GGA-PBEsol gives monoclinic AgCNS (remark: doubtful: it relaxed to a cell whose proportions differ from the given one's by over 8%) a volume of 17.3 Å^3/atom. As measured, it has a volume of 18.00 Å³/atom (293 K, diffraction).
GFN1-xTB (tight binding) gives rhombohedral OTi3 (R32) (6 GPa) a volume of 13.5 Å^3/atom. Measurements on OTi3 (P-31c) at ambient pressure find a volume of 13.72 Å³/atom (diffraction).
PET-OMat-S+D3(BJ) (machine-learned potential) predicts that rhombohedral CdF6Pb (R-3) (6 GPa) has a volume of 13.9 Å^3/atom.
MACE-MPA-0 (machine-learned potential) gives rhombohedral Co2Ga4NiY (R-3m) (-1% uniaxial deformation along [0001]) a volume of 15.1 Å^3/atom.
r²SCAN gives Ta3V2Ni (Cmmm) a volume of 15.2 Å^3/atom.
rev-vdW-DF2 predicts that trigonal GaIn7S4Se4 (P3m1) (-1.5% uniaxial deformation along [0001]) has a volume of 27.4 Å^3/atom.
SevenNet-l3i5 (machine-learned potential) gives tetragonal Ge2InMgPd8Pt2 (I4/mmm) (+2.4% biaxial strain parallel to (001)) a volume of 16.7 Å^3/atom.
rVV10 predicts that Pb7SiC4 (P3m1) (at 2 GPa) has a volume of 24.2 Å^3/atom.
HSE predicts that triclinic Hg3STe2 (P1) has a volume of 32.6 Å^3/atom.
GGA-PBEsol gives hexagonal AuGaSc (P-6m2) a volume of 17.9 Å^3/atom.
GGA-PBEsol predicts that tetragonal Ag3Ir4 (I4/mmm) has a volume of 15.2 Å^3/atom.
MACE-MPA-0 (machine-learned potential) gives monoclinic Al2As7Ga5InSb (Pm) (-0.5% uniaxial deformation along [001]) a volume of 25.0 Å^3/atom.
SevenNet-0+D3(BJ) (machine-learned potential) predicts that hexagonal CCsFO3Pb (P-6m2) has a volume of 18.3 Å^3/atom. In experiments on it, the volume is 18.35 Å³/atom (293 K, diffraction).
MACE-MPA-0 (machine-learned potential) predicts that ScCrO4 (I41/amd) (started as Fddd) has a volume of 12.1 Å^3/atom.
rVV10 predicts that monoclinic C28Cl14O6 (P21/c) has a volume of 15.8 Å^3/atom.
GGA-PBEsol gives monoclinic Co6PdPtZr8 (P2/m) (remark: doubtful) a volume of 16.2 Å^3/atom.
GGA-PBEsol gives monoclinic HfLuN4Ti2 (P2/m) a volume of 10.7 Å^3/atom.
PET-OMat-S (machine-learned potential) gives hexagonal BiP2Sc3 (P63/mmc) (-4.5% uniaxial deformation along [0001]) a volume of 20.8 Å^3/atom.
rev-vdW-DF2 gives Ta2AgTe4 (P3m1) a volume of 25.8 Å^3/atom.
MACE-MPA-0 (machine-learned potential) predicts that trigonal Mo3Pt2Rh (P3m1) has a volume of 15.5 Å^3/atom.
WC predicts that orthorhombic LaSnZr2 (Cmcm) has a volume of 26.9 Å^3/atom.
r²SCAN+rVV10 predicts that orthorhombic As4Ni4Y3 (Immm) has a volume of 16.9 Å^3/atom.
r²SCAN+D3(BJ) predicts that trigonal S5SnTeV2 (P3m1) (+1.5% biaxial strain parallel to (0001)) has a volume of 20.7 Å^3/atom.
r²SCAN predicts that orthorhombic AgAuBr6Rb8 (Immm) has a volume of 42.3 Å^3/atom.